Crystal, Space group, Case, Theory, Remark, Result, measured
IrNa2O4, "Pbam, No. 55", -, r2SCAN, -, cell volume per atom 12.1 Å³ per atom, -
F6GeKLi, "P-31c, No. 163", -, HSEsol, -, net magnetization 0.00 Bohr magnetons per atom, -
CsFeMgS3, "Ama2, No. 40", -, r2SCAN+rVV10, -, theoretical density 3.16 g/cm^3; E_hull (compound itself excluded from the hull) 181 meV/atom; E_coh 3.91 eV per atom, -
Cs4Pb5, P21, -, r2SCAN, -, cell volume per atom 50.1 Å³ per atom, -
F6K2NiPd, "P4/mmm, No. 123", -, r2SCAN linear response, -, magnon band width W_mag (linear-response method) 358 meV; θ_CW (linear response) -658 K; spin-wave velocity v_sw from linear-response theory 73.0 km/s; linear-response MFA antiferromagnetic transition temperature T_N 899 K, -
C4K3Pd2Rb, "Pm, No. 6", -, r2SCAN+rVV10, -, enthalpy of formation -0.03 eV per atom, -
Cu3Nd4O12Re, "Pmmn, No. 59", -, r2SCAN, -, enthalpy of formation -2.42 eV per atom, -
KInOF2, P4/mmm, -, r2SCAN, -, net magnetization 0.00 Bohr magnetons per atom, -
GeLiLu, "P-62m, No. 189", -, r2SCAN, -, net magnetization 0.00 Bohr magnetons per atom, -
CoKO2, "P21, No. 4", -, r2SCAN+U, -, cell volume per atom 15.3 Å³ per atom, CoKO2 (P4/nmm): volume = 14.36 Å³/atom (diffraction)
Cu2O7PV, "Cm, No. 8", -, PBEsol, -, enthalpy of formation -1.66 eV per atom, -
Ni6Si2Ta3, "Im-3m, No. 229", -, r2SCAN, -, enthalpy of formation -0.48 eV per atom, -
FeLiMnO4, "Imma, No. 74", -, r2SCAN+rVV10, -, theoretical density 4.55 g/cm^3; E_hull (compound itself excluded from the hull) 46 meV/atom; E_coh 5.07 eV per atom, -
1T-LiS2Ti, -, -, HSE06, -, computed E_g (direct) 1.55 eV, -
FFeNiO2, "P-1, No. 2", start: HSE06, spin-polarised G₀W₀@HSE06, -, separation between the conduction band edge and the lowest unoccupied d level in G₀W₀ starting from HSE06 0.00 eV, -
C4F6Hg, "P-1, No. 2", -, r2SCAN+D4, -, lattice energy 80.9 kJ/mol, -
CdNaSb, "Pnma, No. 62", -, r2SCAN, -, modulus of rigidity 16 GPa; E 43 GPa, -
AgF3Ni, "R-3c, No. 167", -, r2SCAN+U, -, theoretical density 6.10 g/cm^3; E_hull (compound itself excluded from the hull) -6 meV/atom, -
Sr2Mn2SbAs3, Imm2, -, r2SCAN+rVV10, -, enthalpy of formation -0.93 eV per atom, -
GeMnNi4, "C2/m, No. 12", -, r2SCAN+rVV10, -, enthalpy of formation -0.20 eV per atom, -
Ge3Rh2S3, "R-3, No. 148", -, r2SCAN, -, cell volume per atom 18.1 Å³ per atom, -
Tl2CaF4, Pbam, -, r2SCAN, -, theoretical density 6.53 g/cm^3; E_hull (compound itself excluded from the hull) 50 meV/atom, -
LaO4Pd2, "I41/a, No. 88", -, r2SCAN, the magnetic order is undecided, largest atomic magnetic moment 0.13 μ_B; saturation magnetisation μ_0M_s 0.06 T; magnitude of the spin polarisation of the Fermi-level density of states 27 %; energy advantage of parallel spin alignment over the best alternative arrangement 4 meV per magnetic atom, -
nordenskiöldine (B2CaO6Sn), -, -, evGW0, -, computed energy band gap 7.04 eV, -
RuSc2Si2, "C2/m, No. 12", -, r2SCAN, -, enthalpy of formation -0.93 eV per atom, -
frankdicksonite (BaF2), -, -, r2SCAN+rVV10, -, theoretical density 4.97 g/cm^3; E_hull (compound itself excluded from the hull) -835 meV/atom; E_coh 5.56 eV per atom, "density = 4.89 g/cm³ (undoped), cohesive energy = 5.31 eV per atom (heats of formation)"
Br4H8N2, "P-42m, No. 111", -, DD-RSH-CAM with spin-orbit coupling, -, computed energy band gap 4.29 eV, -
HfGa3, Pm-3m, no spin, PBE, -, bulk modulus 96 GPa, -
elpasolite Cl6Cs2NaY, -, -, r2SCAN+rVV10, -, net magnetization 0.00 Bohr magnetons per atom, -
AsS2Tl, "P21, No. 4", -, r2SCAN+rVV10, -, theoretical density 5.41 g/cm^3; E_hull (compound itself excluded from the hull) 40 meV/atom; E_coh 3.18 eV per atom, AsS2Tl (phase not stated): density = 5.53 g/cm³
Ca2ClN, "R-3m, No. 166", -, r2SCAN, -, computed energy band gap 2.71 eV, -
As5Fe4Ni5, "I-4, No. 82", -, r2SCAN, -, cell volume per atom 15.0 Å³ per atom, -